C2Ca-I (space group I4/mmm), +1.5% [110] uniaxial strain / PBE0@PBE / calculated VBM–CBM gap 3.4 eV
TeZn / PBE+D3 / V/N 28 Å³/atom [lab value: volume 28.22 Å³/atom (diffraction)]
Al2NbRu (space group I-4m2) / WC / DOS within ~0.2 eV of E_F 0.547 states/eV per atom / average v_F 3.644 10⁵ m/s
rock-salt BaSe, -1% biaxial strain parallel to (001) / SCAN / E_strained − E_unstrained 2.834 meV/atom / mean in-plane stress (negative in compression) -1.070 GPa
alpha-Zr (space group P63/mmc) / r²SCAN / DOS within ~0.2 eV of E_F 0.853 states/eV per atom / average v_F 3.715 10⁵ m/s / direction-averaged Drude plasma frequency 4.062 eV / ω_p (basal plane) 3.938 eV / unscreened plasma frequency along c 4.300 eV / direction-averaged resistivity scaling figure of merit (ρ_0λ) 14.54 10⁻¹⁶ Ω m²
antifluorite K2Se, cell parameters taken from K2S / GW (G₀W₀@PBE) / calculated E_g (direct) 4.203 eV
rock-salt MgS (space group Fm-3m), -3% [110] uniaxial strain / PBEsol / incompressibility 84 GPa [lab value: MgS (Fm-3m): bulk modulus 78.9 GPa (powder, high-pressure equation of state)]
BeTe (space group F-43m) / PBE+D3 / harmonic mean of the directional hole effective masses 0.268 m_e
AlAs3Ga2 (space group P3m1) / PBEsol / a-axis lattice constant 4.009 Å / c-axis lattice parameter 9.813 Å / ρ_calc 4.756 g/cm^3 / nearest-neighbor distance averaged over all atoms 2.452 Å
CuMo (space group P4/mmm) / PBE (remark: without LO-TO splitting) / highest optical phonon frequency at Γ 246 1/cm
AuInPdSn (space group P3m1) / PBEsol / E_form -0.4 eV/atom
zinc-blende NTa / PBEsol / E_form -0.8 eV/atom [lab value: NTa (hexagonal): formation enthalpy -251 kJ/mol (298 K)]
fluorite-type NiSi2, -2.25% [001] uniaxial strain / PBEsol / in-plane ρλ product 12.62 10⁻¹⁶ Ω m² / ρλ along the c-axis 14.33 10⁻¹⁶ Ω m² / E_strained − E_unstrained 1.546 meV/atom / uniaxial normal stress (compression negative) -1.643 GPa
WTiN (space group R3m) / PBE / E_form -0.7 eV/atom
rhombohedral LaAlO3 (space group R-3c), at 1.5 GPa / PET-OMAD-S (machine-learned potential) / V/N 11 Å³/atom [lab value: LaAlO3 (R-3c) at ambient pressure: volume 10.85 Å³/atom (diffraction)]
ordered LiZnAs0.5P0.5 (space group P-4m2), superlattice with 1/1 periodicity / PBEsol / CBM effective mass 0.29 m_e
zinc-blende ZnSe (space group F-43m), +2% biaxial strain in the (111) plane / rSCAN / softest optical mode frequency at q = 0 (negative if unstable) 194.4 1/cm
AlInMgO4 (space group R3m) / PBEsol / Debye temperature Θ_D from the average sound velocity 555.0 K
Ti (space group P6/mmm), [11-20]–[0001] shear strain: +0.75% / PBE / DOS within ~0.2 eV of E_F 0.971 states/eV per atom / average v_F 2.150 10⁵ m/s / E_strained − E_unstrained 0.168 meV/atom / shear stress τ 0.408 GPa
B2 ZrRu (space group Pm-3m), +3% biaxial strain in the (001) plane, other dimensions held / PBEsol / phonon contribution to the basal-plane electrical resistivity at room temperature 8.528 μΩ-cm / 300 K lattice-scattering resistivity along c 7.976 μΩ-cm / electron-phonon coupling strength λ 0.191 / average distance an electron travels between collisions at room temperature 27.71 nm
OZn / LDA / calculated E_g (direct) 0.809 eV [lab value: band gap 3.37 eV (wurtzite)]
zinc-blende CdS (space group F-43m), +1.2% uniaxial strain along [111] / PET-OMat-S+D3(BJ) (machine-learned potential) / E_strained − E_unstrained 0.791 meV/atom / uniaxial normal stress (compression negative) 0.831 GPa
CsRb3H4 (space group Pm-3m) / r²SCAN / E_form -0.3 eV/atom
AuGeLu (space group P63mc) / PBEsol / direction-averaged Drude plasma frequency 1.711 eV / ω_p (basal plane) 1.886 eV / unscreened plasma frequency along c 1.292 eV / direction-averaged resistivity scaling figure of merit (ρ_0λ) 79.83 10⁻¹⁶ Ω m² / in-plane ρλ product 67.86 10⁻¹⁶ Ω m² / ρλ along the c-axis 123.3 10⁻¹⁶ Ω m²